compound  symmetry  system  method  remark  result  experiment
orthorhombic TiCrRu5Ir  Amm2  -  r2SCAN  -  D(E) averaged from about 0.2 eV below to about 0.2 eV above EF 0.982 states/eV per atom  -
rhombohedral Cs3AuSeS  R3c  -  PBEsol  -  εs 7  -
trigonal In2Al4AsSb5  P3m1  -  PBEsol  -  calculated band gap Eg 0.0 eV  -
rhombohedral Ge6SiC  R3m  uniaxial strain ∥ [0001]: +0.5%  MACE-MPA-0 (machine-learned potential)  -  lowest Γ-point phonon frequency excluding acoustic modes (imaginary reported as negative) 48.51 cm-1  -
orthorhombic SrCd4Se2S3  Immm  -  PBEsol  doubtful  mean clamped-ion dielectric constant 9.545; directionally averaged long-wavelength refractive index 3.090  -
rhombohedral Sr2CN2O  R-3m  -  PBEsol  -  calculated smallest direct gap 3.662 eV  -
trigonal Co2AlSi2  P-3m1  (0001) biaxial strain, ε = +2%  HSE06  -  D(E) averaged from about 0.2 eV below to about 0.2 eV above EF 0.238 states/eV per atom; strain energy 10.83 meV atom⁻¹; mean in-plane stress σ∥ (positive = tensile) 7.095 GPa  -
Ti2PtPdSi2  Pmn21  -  PBEsol  -  compression modulus 194 GPa  -
TeO3  R-3c  -4.5% biaxial strain in the (11-20) plane  r2SCAN  -  a 4.799 Å; c lattice constant 12.49 Å; density ρ 6.817 g/cm^3; average nearest-neighbour interatomic distance 1.887 Å; shortest O nearest-neighbour distance 1.875 Å; longest O bond length in the first coordination shell 1.915 Å  unstrained TeO3 (R-3c): a = 4.896, c = 13.022 Å (diffraction), density = 5.08 g/cm³ (288 to 298 K)
orthorhombic MgCd2S3  Immm  -  TASK  -  calculated smallest direct gap 1.984 eV  -
rhombohedral Zr2InS  R3m  -  PET-MAD-S 1.6 (machine-learned potential)  doubtful: it relaxed to a cell whose proportions differ from the given one's by over 8%  Hill shear modulus 43.01 GPa; modulus of elasticity (Hill average) 114.5 GPa; C11 157.6 GPa; C12 86.70 GPa; C13 93.66 GPa; C33 154.8 GPa  -
rhombohedral Cd2Sc3InO8  R-3m  -  HSE06  -  calculated band gap Eg 4.0 eV  -
tetragonal YCuP2  I-4m2  -  PET-OMat-S (machine-learned potential)  -  average volume per atom 18 A^3/atom  YCuP2 (Cmme): volume = 17.13 Å³/atom (diffraction)
hexagonal MgZnO2  P-6m2  at 4 GPa  PBEsol+D3(BJ)  -  calculated band gap Eg 1.3 eV  MgZnO2 (alloy, P63mc): band gap = 4.5 eV (film)
rhombohedral Sc2ZrN2  R-3m  -  MS0  -  D(E) averaged from about 0.2 eV below to about 0.2 eV above EF 0.426 states/eV per atom  -
wurtzite AlAs  P63mc  at 3 GPa  r2SCAN  -  volumetric change -3.574 %  -
trigonal Sn3SeS5  P3m1  (0001) biaxial strain, ε = +1.5%  HSE06+D3(BJ)  -  average volume per atom 23 A^3/atom  -
LiLaNBr  R3m  -  MGGAC  -  electron band mass 0.82 m0  -
monoclinic WTi2S2Se4  Cm  -  rVV10  -  D(E) averaged from about 0.2 eV below to about 0.2 eV above EF 0.501 states/eV per atom; Hill shear modulus 22.96 GPa; modulus of elasticity (Hill average) 59.25 GPa; Poisson's ratio from the Hill-averaged bulk and shear moduli 0.290  -
tetragonal BaAl3Si  I4mm  -  MS2  -  D(E) averaged from about 0.4 eV below to about 0.4 eV above EF 0.334 states/eV per atom  -
YCu2Si2  I4/mmm  -  BEEF-vdW  -  D(E) averaged from about 0.2 eV below to about 0.2 eV above EF 0.235 states/eV per atom  -
tetragonal ScSbSe  P4/nmm  uniaxial strain ∥ [001]: +4.5%  PBEsol  -  average volume per atom 24 A^3/atom  -
Mg2Si  Fm-3m  -2% biaxial strain in the (111) plane  AM05  -  strain energy 7.559 meV atom⁻¹; mean in-plane stress σ∥ (positive = tensile) -2.873 GPa  -
orthorhombic Y2CuAg  Amm2  -  PBEsol  -  compression modulus 72 GPa  -
cubic Sn6SiO8  F-43m  -  LDA  -  calculated smallest direct gap 1.787 eV  -
monoclinic PdPt5  C2/m  -  r2SCAN  -  density ρ 19.69 g/cm^3; average nearest-neighbour interatomic distance 2.770 Å; a 9.215 Å; length of lattice vector b 2.777 Å; c lattice constant 7.882 Å; cell angle beta (conventional cell) 115.2 deg  -
orthorhombic Ta4Au  Fmmm  -  PBEsol  -  compression modulus 208 GPa  -
tetragonal WS  I4_1md  in the NbS lattice  SCAN+rVV10  -  D(E) averaged from about 0.2 eV below to about 0.2 eV above EF 0.740 states/eV per atom; ⟨vF⟩ 4.219 10⁵ m/s  -
trigonal RbLiGeF6  P312  -  PBEsol  without LO-TO splitting  highest Γ-point phonon frequency 585 cm-1  -
orthorhombic ZrNiB4  Cmmm  -  PBEsol  -  ΔHf -0.6 eV atom⁻¹  -
tetragonal Mg6CdZnSe8  P4/mmm  -  MACE-MPA-0 (machine-learned potential)  -  lowest Γ-point phonon frequency excluding acoustic modes (imaginary reported as negative) -43.02 cm-1  -
orthorhombic Ti2Cr  Cmcm  -1.5% (001) biaxial strain, out-of-plane dimension fixed  PBEsol  -  lowest Γ-point phonon frequency excluding acoustic modes (imaginary reported as negative) 115.8 cm-1  -